compound; symmetry; system; method; remark; result; measured
VTiCrO6; P42nm; -; r2SCAN+U; -; "max. atomic moment 2.32 Bohr magnetons; magnetization 0.39 T; lowest energy among non-FM spin configurations, referenced to FM 6 meV per magnetic atom"; -
Al3Si; Pm-3m; (111) surface; PBEsol; -; electron work function 4.12 eV; -
hexagonal niobium disilicide; -; -; PBEsol; -; bulk modulus B_0 188 GPa; bulk modulus = 191.5 GPa (single crystal, resonant ultrasound spectroscopy)
Cr2AlGa2La3O12; I-42d; -; r2SCAN; -; "r2SCAN BTE mean free path Λ_50 at 50% thermal conductivity accumulation at room temperature 250.8 nm; four-phonon contribution to the total scattering rate of heat-carrying phonons at room temperature (BTE, r2SCAN) 2.7 %"; -
Sn7Au6Si3P12; R3; temperature: 600, bands: hse06, carriers: holes, doping: 19; strained cells' stresses (r2SCAN+rVV10); -; longitudinal elastic constant supplied to AMSET 122 GPa; -
OsRu2Ti3P3; Cm; (011) surface; r2SCAN+rVV10; -; specific surface energy 1.95 J/m2; -
NH4Zn4RhZr3F24; P1; -; r2SCAN+rVV10; -; ΔH_f -2.81 eV per atom; -
zinc carbodiimide; R-3m; -; r2SCAN; -; "G 34 GPa; E 93 GPa"; -
Pd2Ba4Ge; I-42d; (100) surface; r2SCAN; -; valence band maximum below the vacuum level 2.04 eV; -
ThMgLi2S4; I-42m; -; time-dependent r2SCAN; -; main EELS peak energy (TDDFT) 18.2 eV; -
ULiN2; I41/amd; -; r2SCAN; -; bulk modulus B_0 162 GPa; -
Ti3Ta3C4N2; P-3m1; -; r2SCAN; -; "G 213 GPa; E 519 GPa"; -
Zn15CdCu20Mg4; R-3m; -; r2SCAN; -; ΔH_f -0.07 eV per atom; -
PtW; Pmma; -; Eliashberg theory (on r2SCAN's linear response, with PBEsol's spin-orbit correction); -; "Sommerfeld coefficient γ (r2SCAN, SOC-corrected where applicable) 4.02 mJ/(mol K²); T_c (anisotropic Eliashberg, r2SCAN, any SOC correction included) 0.3 K; electron-phonon mass enhancement parameter λ 0.36; T_c from the isotropic Eliashberg equations using r2SCAN with any SOC correction applied 0.0 K; λ⟨ω²⟩ (r2SCAN, with any SOC correction) 114 meV²; ω_log 16.6 meV"; -
iron(III) arsenate; P2/c; -; r2SCAN+U; -; net magnetization 0.00 μ_B/atom; -
Cd2Ni3O8; C2/m; -; r2SCAN+rVV10; -; "G 60 GPa; E 161 GPa"; -
TiTaRu2; Fm-3m; spin-orbit: if heavy; Eliashberg theory (on r2SCAN's linear response, with PBEsol's spin-orbit correction); -; "ξ_clean (r²SCAN, incl. spin-orbit coupling correction, if any) 53 nm; spread of the SC gap Δ(k) over the FS (r2SCAN, incl. any SOC correction) 59 %; λ⟨ω²⟩ (r2SCAN, with any SOC correction) 262 meV²"; -
AlTeBr; Pbca; -; a calculation of effective masses (r2SCAN on HSE06+D3's structure, without spin-orbit coupling); -; "energy of the lowest opposite-spin conduction state above the conduction band minimum 0.00 eV; splitting between the lowest and next conduction bands at the conduction band minimum 0.06 eV; smallest separation ΔE_min to the next band for near-edge hole states 0.00 eV; effective hole mass m_h* along the direction of smallest mass 1.28 m_e; largest principal effective mass of holes 3.83 m_e; absolute VBM offset between spin channels 0.00 eV"; -
MgCaNH; Pmmn; -; r2SCAN; -; net magnetization 0.00 μ_B/atom; -
layered monoclinic germanium disulphide; -; (001) surface; r2SCAN+rVV10; -; valence band maximum below the vacuum level 6.74 eV; -
PaInO3; Pm-3m; -; HSE06; without LO-TO splitting; highest optical phonon frequency at Γ 393 cm⁻¹; -
AlAgGeSe4; I-4; (001) surface; r2SCAN+rVV10; -; specific surface energy 0.69 J/m2; -
TiTa2W2N3; I4/mmm; -; r2SCAN, with independent particles; -; "imaginary part of the film's refractive index at 193 nm 2.42; film refractive index at 193 nm 2.32; thickness needed to block 193 nm light to OD 3 43 nm"; -
Zr3WC4; R-3m; -; r2SCAN; -; ΔH_f -0.73 eV per atom; -